DFT results

[HSE06] MgAlON (No. 29): calculated least direct gap = 4.34 eV, density = 3.04 g/cm³, energy above competing phases = 77 meV/atom
[HSE06] H10B2N2 (No. 7): calculated band gap = 7.53 eV
[derived from HSE06, and from the study of a defect (r2SCAN, against HSE06's band edges)] TiGeO4 (No. 65), Mn incorporated on the Ti sublattice (Mn_Ti): distance of Mn's acceptor level from the nearer band edge = 0.44 eV
[r2SCAN+rVV10] Sc3MgAl (No. 63): bulk modulus = 65 GPa
[r2SCAN] CuInSiS4 (No. 82): formation energy = -0.70 eV/atom
[r2SCAN] CeCu6Si2 (No. 123): shear modulus = 59 GPa, Young's modulus = 153 GPa
[HSE06] β-CsBiS2: calculated band gap = 2.34 eV [measured: band gap = 1.43 eV (β, CsSbS2 type)]
[r2SCAN+rVV10] Y7Cu3Te12 (P1): bulk modulus = 41 GPa
[r2SCAN] (111) L21 Cu2TiIn surface: surface energy = 1.65 J/m2
[TASK] InAl2N3 (No. 186): calculated excess of the least direct gap over the band gap in TASK = 0.00 eV
[r2SCAN] Li4Cu3Ni3Te2O16 (No. 155) (remark: the magnetic order is undecided): largest atomic moment = 1.68 μB, magnetisation = 0.28 T, size of the spin polarisation at Fermi level = 100 %, lead of parallel spins over the best other order = -2 meV per magnetic atom
[HSE06] Hf8Zr7TcO32 (No. 1): calculated band gap = 3.53 eV
[r2SCAN] (11-20) lithium niobate-type ZnGeO3 surface: surface energy = 1.31 J/m2
[r2SCAN] Mg2Pt5Ge (No. 55): magnetic moment = 0.00 μB/atom
[rev-vdW-DF2] Pb2InI5 (No. 140): calculated band gap = 1.84 eV
[r2SCAN] Ta7Mo5 (Cmmm): bulk modulus = 230 GPa
[r2SCAN] SrCu3Se3 (R-3): formation energy = -0.76 eV/atom
[r2SCAN] HgZn4TeSe4 (No. 44): volume = 25.0 Å³/atom
[HSE06] Ca23Ge4SbO32 (No. 38) (remark: the magnetic order is undecided): largest atomic moment = 0.14 μB, magnetisation = 0.01 T
[MS2] L12 ScAl3: volume = 17.0 Å³/atom
[r2SCAN] Fe2Co3Ge (No. 71): largest atomic moment = 3.18 μB, magnetisation = 1.83 T, size of the spin polarisation at Fermi level = 51 %, lead of parallel spins over the best other order = 92 meV per magnetic atom
[HSE06] Gd2OSeF2 (P63/m): calculated band gap = 3.77 eV
[r2SCAN] Sr8Cr7O28(SeO4) (P1), (111) surface, no spin: surface energy = 0.37 J/m2
[r2SCANh] Zn2SiO4 phase III: calculated least direct gap = 4.36 eV, density = 4.29 g/cm³, energy above competing phases = 15 meV/atom [measured: Zn2SiO4 (willemite, R-3): band gap = 5.4 eV, density = 3.9 g/cm³]
[r2SCAN0] CuSi23O48 (No. 1): calculated least direct gap = 3.25 eV, density = 1.46 g/cm³, energy above competing phases = 82 meV/atom
[r2SCAN] GdNiGa4 (No. 63): density = 8.06 g/cm³, energy above competing phases = 11 meV/atom, cohesive energy = 3.89 eV/atom, states at Fermi level = 0.31 per eV per atom
[r2SCAN] Li24Nb7VO32 (R3m): magnetic moment = 0.00 μB/atom
[r2SCAN, against HSE06's band edges] MgB7 (No. 74), interstitial N atom (N_i): defect's donor level, below the conduction-band bottom = 1.11 eV, defect's acceptor level, above the valence-band top = 1.54 eV, defect's deepest level, from the nearer band edge = 1.05 eV
[r2SCAN] ringwoodite (Mg2SiO4): volume = 9.3 Å³/atom [measured: volume = 9.36 Å³/atom (diffraction)]
[an optimally tuned hybrid (PBE-based, with a spin-orbit correction)] Cu2MgSiTe4 (No. 121): calculated excess of the least direct gap over the band gap, by the optimally tuned hybrid = 0.10 eV
[HSE06] Tl6SeS2 (No. 157): calculated least direct gap = 1.59 eV
[r2SCAN] NdBiO4 (C2/c): volume = 14.2 Å³/atom